DFT results

[MS1] Mg6TiO8 (space group Fm-3m, No. 225), +2% uniaxial strain along [001]: theoretical band gap = 4.32 eV
[DD-PBE0] Ag3TlZrS4 (space group P-43m, No. 215): theoretical band gap = 3.10 eV
[GGA-PBEsol] ε-Fe3N, spins parallel: theoretical band gap = 0.00 eV
[HSE] X2-Y2SiO5, +0.5% biaxial strain in the (010) plane: theoretical band gap = 6.49 eV [experiment: unstrained Y2SiO5 (C2/c): optical gap 6.69 eV (8 K)]
[vdW-DF-C09] V2IrNi2Si4 (space group P3m1, No. 156), +2% uniaxial strain along [0001], other dimensions held: theoretical band gap = 0.00 eV
[HSE] PbSnO3 (space group R-3, No. 148), +3% uniaxial strain along [1-100]: theoretical band gap = 4.04 eV [experiment: unstrained PbSnO3 (Fd-3m): band gap 2.8 eV (powder, UV-vis diffuse reflectance)]
[rSCAN] In3GaAl4SbAs7 (space group Pm), +3.6% biaxial strain in the (100) plane: theoretical band gap = 0.35 eV
[HSE] Ga2AlN2P (space group Imm2): theoretical band gap = 1.14 eV
[HSE] In3PAsSb (space group Pm, No. 6), -3.6% uniaxial strain along [100], other dimensions held: theoretical band gap = 0.40 eV
[HSE] Sc2InTe (space group R3m): theoretical band gap = 0.00 eV
[HSE] Ag4Sn (space group R-3m, No. 166): theoretical band gap = 0.00 eV
[DFT-LDA] Ti3Rh (space group Cmcm, No. 63): theoretical band gap = 0.00 eV
[DFT-LDA] Al4B3P3As4 (space group R3m, No. 160), +1.5% uniaxial strain along [0001]: theoretical band gap = 0.35 eV
[HSE] Ti6O (space group P-31m), -1.2% biaxial strain in the (11-20) plane: theoretical band gap = 0.00 eV
[HSE] Ca2ScNbO6 (space group Fm-3m, No. 225) (remark: doubtful: two programs disagree under PBEsol): theoretical band gap = 4.34 eV
[PBEsol+DMFT] CaNi4O8 (space group R-3m): theoretical band gap = 0.76 eV
[HSE] SbIn3S4Te2 (space group Cm, No. 8): theoretical band gap = 2.30 eV
[HLE17] CdI2-type HfSe2: theoretical band gap = 0.86 eV [experiment: band gap 1.31 eV (20 K, transmittance and thermoreflectance)]
[optB88-vdW] SrRh4P3 (space group P4/mmm), +2.4% shear strain between [110] and [001]: theoretical band gap = 0.00 eV
[r²SCAN] PdCuSn4 (space group P4/mmm, No. 123), +0.75% uniaxial strain along [001]: theoretical band gap = 0.00 eV
[GGA-PBEsol] MnNiS2O8 (space group P-3m1, No. 164): theoretical band gap = 0.96 eV
[vdW-DF] MnP-type PdGe, at 7.5 GPa: theoretical band gap = 0.00 eV
[r²SCAN] Ca2TlGaN2 (space group P4mm, No. 99): theoretical band gap = 0.00 eV
[HSE03] Au (space group P6/mmm, No. 191): theoretical band gap = 0.00 eV [experiment: Au (Fm-3m): band gap 0 eV (a metal, no gap)]